Q: What does revPBE+D3 give for NbIr (P4/mmm)?
A: The bulk modulus is 289 GPa.
Experimentally, it has a bulk modulus of 301 GPa (CuAu type).

Q: What does G0W0 and the Bethe-Salpeter equation, for the lowest exciton, which may be dark or indirect give for B1 KI (geometry: r2SCAN-rVV10)?
A: The calculated optical gap is 5.93 eV.
As measured, KI (Fm-3m) has a band gap of 6.0 eV (rocksalt).

Task: estimate the optB88-vdW result for Ca3Cr2Si3O12 (Ia-3d).
Answer: volume 11 Å³/atom
Experiment gives it a volume of 10.79 Å³/atom (diffraction).

Q: What does HSE06+D3 give for antifluorite Li2Se?
A: The lattice constant a is 5.805 Å.
Experiment gives it a = 6.01 Å (cF12).